Calculated properties

Task: estimate the PBEsol result for Ti<sub>2</sub>Se (space group P4/nmm, No. 129).
Answer: DOS within ~0.2 eV of E<sub>F</sub> 0.827 states/eV per atom, Drude plasma energy ħω_p averaged over directions 2.095 eV, free-carrier plasma energy in the ab plane 2.337 eV, c-axis Drude plasma frequency 1.499 eV, directionally averaged resistivity–mean free path product 32.91 10⁻¹⁶ Ω m² and ρλ perpendicular to the c-axis 26.26 10⁻¹⁶ Ω m²

Q: What does LDA give for Sc<sub>3</sub>C (space group R-3c, No. 167) (on the lattice of Sc3O)?
A: The DOS within ~0.2 eV of E<sub>F</sub> is 1.342 states/eV per atom.

Q: What does PBEsol give for NiGe<sub>2</sub> (space group Pnnm, No. 58)?
A: The DOS within ~0.2 eV of E<sub>F</sub> is 0.378 states/eV per atom, the G<sub>H</sub> is 59.49 GPa, the Hill-averaged Young's modulus is 153.7 GPa, the ν<sub>H</sub> is 0.291, the speed of sound (longitudinal, polycrystalline) is 5.199 km s⁻¹ and the transverse acoustic velocity v<sub>T</sub> in polycrystalline form is 2.821 km s⁻¹.

Q: What does vdW-DF-C09 give for SrPd (space group R-3m, No. 166)?
A: The DOS within ~0.2 eV of E<sub>F</sub> is 0.764 states/eV per atom.

Task: estimate the LDA result for ScPb (space group Cmcm).
Answer: DOS within ~0.2 eV of E<sub>F</sub> 0.618 states/eV per atom and average electron speed at the Fermi level 4.159 10⁵ m/s

Q: What does r²SCAN give for WRh2Al3 (space group P4/mmm)?
A: The DOS within ~0.2 eV of E<sub>F</sub> is 0.549 states/eV per atom.

Experimentally, FeB (Pnma) has an ordered moment of 1.1 μB (for Fe, 4 K, magnetisation).
Task: estimate the r2SCAN+SOC result for FeB (space group Cmcm, No. 63).
Answer: DOS within ~0.2 eV of E<sub>F</sub> 0.475 states/eV per atom, maximum local spin moment 2.038 μ_B and highest atom-resolved orbital moment m<sub>L</sub> in absolute value 0.022 μ_B

Task: estimate the LDA result for Hf<sub>2</sub>CS (space group R3m, No. 160).
Answer: DOS within ~0.2 eV of E<sub>F</sub> 0.103 states/eV per atom, total energy with respect to the P63/mmc structure 23.15 meV per atom, Drude plasma energy ħω_p averaged over directions 1.581 eV, free-carrier plasma energy in the ab plane 1.711 eV, directionally averaged resistivity–mean free path product 90.00 10⁻¹⁶ Ω m² and ρλ perpendicular to the c-axis 77.64 10⁻¹⁶ Ω m²

Task: estimate the HSE06 result for In4BP4Bi (space group Imm2).
Answer: DOS within ~0.2 eV of E<sub>F</sub> 0.097 states/eV per atom

Q: What does PBEsol give for Ti<sub>2</sub>MoNi (space group Fm-3m, No. 225)?
A: The DOS within ~0.2 eV of E<sub>F</sub> is 0.532 states/eV per atom, the average electron speed at the Fermi level is 3.456 10⁵ m/s, the Drude plasma energy ħω_p averaged over directions is 3.702 eV and the directionally averaged resistivity–mean free path product is 14.21 10⁻¹⁶ Ω m².

Q: What does LDA give for La2Sc3P4As (space group Imm2)?
A: The DOS within ~0.2 eV of E<sub>F</sub> is 0.136 states/eV per atom.

Q: What does OFR2 give for CaAlLaGa (space group F-43m, No. 216)?
A: The DOS within ~0.2 eV of E<sub>F</sub> is 0.706 states/eV per atom and the average electron speed at the Fermi level is 4.686 10⁵ m/s.

Q: What does r²SCAN give for IrZn<sub>2</sub> (space group Fm-3m, No. 225)?
A: The DOS within ~0.2 eV of E<sub>F</sub> is 0.328 states/eV per atom, the average electron speed at the Fermi level is 7.289 10⁵ m/s, the Drude plasma energy ħω_p averaged over directions is 5.792 eV and the directionally averaged resistivity–mean free path product is 12.36 10⁻¹⁶ Ω m².

Q: What does HSE06 give for KNi<sub>2</sub>Se<sub>2</sub> (space group I4/mmm, No. 139) (at 12 GPa)?
A: The DOS within ~0.2 eV of E<sub>F</sub> is 0.548 states/eV per atom.

Q: What does HSE03 give for Ni5SiAs (space group P4/mmm)?
A: The DOS within ~0.2 eV of E<sub>F</sub> is 0.437 states/eV per atom, the G<sub>H</sub> is 68.34 GPa, the Hill-averaged Young's modulus is 184.1 GPa, the c<sub>11</sub> is 278.6 GPa, the c<sub>12</sub> is 140.3 GPa and the c<sub>13</sub> is 177.3 GPa.

Q: What does r2SCAN-L give for Au2Zn (space group Cmc21)?
A: The DOS within ~0.2 eV of E<sub>F</sub> is 0.284 states/eV per atom.

Task: estimate the MS2 result for TiNb (space group Pm-3m, No. 221).
Answer: DOS within ~0.2 eV of E<sub>F</sub> 2.005 states/eV per atom and average electron speed at the Fermi level 3.838 10⁵ m/s

Q: What does WC give for Ba<sub>2</sub>TaSnO<sub>6</sub> (space group P4/mmm, No. 123)?
A: The DOS within ~0.2 eV of E<sub>F</sub> is 0.110 states/eV per atom.

Q: What does HSE06 give for TaZr<sub>2</sub>TiN<sub>4</sub> (space group Pmm2, No. 25)?
A: The DOS within ~0.2 eV of E<sub>F</sub> is 0.318 states/eV per atom.

Q: What does HSE06 give for rock-salt AlP (space group Fm-3m)?
A: The DOS within ~0.2 eV of E<sub>F</sub> is 0.246 states/eV per atom and the average electron speed at the Fermi level is 7.241 10⁵ m/s.

Task: estimate the optB88-vdW result for ZrMoN (space group P4/nmm, No. 129) (at 12 GPa).
Answer: DOS within ~0.2 eV of E<sub>F</sub> 0.415 states/eV per atom

Q: What does HISS give for Ge<sub>3</sub>S<sub>2</sub>SeTe<sub>3</sub> (space group R3, No. 146)?
A: The DOS within ~0.2 eV of E<sub>F</sub> is 0.373 states/eV per atom.

Q: What does HSE03 give for ZrMoSe<sub>3</sub>Te (space group P3m1, No. 156) (-1% biaxial strain in the (0001) plane)?
A: The DOS within ~0.2 eV of E<sub>F</sub> is 0.317 states/eV per atom.

Task: estimate the r2SCAN+SOC result for BaZnIn (space group C2/m, No. 12).
Answer: DOS within ~0.2 eV of E<sub>F</sub> 0.738 states/eV per atom

Task: estimate the r²SCAN result for SrAg<sub>2</sub>GaSi (space group I4mm, No. 107).
Answer: DOS within ~0.2 eV of E<sub>F</sub> 0.354 states/eV per atom, Drude plasma energy ħω_p averaged over directions 5.492 eV, free-carrier plasma energy in the ab plane 4.750 eV, c-axis Drude plasma frequency 6.736 eV, directionally averaged resistivity–mean free path product 14.39 10⁻¹⁶ Ω m² and ρλ perpendicular to the c-axis 17.44 10⁻¹⁶ Ω m²

Q: What does PBEsol+D3 give for SrCd<sub>2</sub>Ga<sub>2</sub> (space group I4/mmm, No. 139)?
A: The DOS within ~0.2 eV of E<sub>F</sub> is 0.363 states/eV per atom.

Q: What does LDA give for Cu3AsSe4 (space group I-42m) (+1.5% shear strain between [110] and [001])?
A: The DOS within ~0.2 eV of E<sub>F</sub> is 0.332 states/eV per atom, the energy relative to the unstrained structure is 0.527 meV per atom and the σ<sub>shear</sub> is 0.528 GPa.

Q: What does PBEsol give for SrGeP (space group P4/nmm)?
A: The DOS within ~0.2 eV of E<sub>F</sub> is 0.295 states/eV per atom.

Task: estimate the LAK result for NiSi (space group P4/nmm, No. 129).
Answer: DOS within ~0.2 eV of E<sub>F</sub> 0.278 states/eV per atom and average electron speed at the Fermi level 5.869 10⁵ m/s

Q: What does HSE12 give for La2Ag3AuSi4 (space group C222) (at 4.5 GPa)?
A: The DOS within ~0.2 eV of E<sub>F</sub> is 0.178 states/eV per atom.

Q: What does HSE06 give for MgZr<sub>2</sub>C (space group R-3m, No. 166) (on the lattice of MgTi2C)?
A: The DOS within ~0.2 eV of E<sub>F</sub> is 0.225 states/eV per atom and the average electron speed at the Fermi level is 5.215 10⁵ m/s.

Q: What does HSE06 give for Hf<sub>2</sub>Au<sub>3</sub>Rh (space group P4mm, No. 99)?
A: The DOS within ~0.2 eV of E<sub>F</sub> is 0.324 states/eV per atom.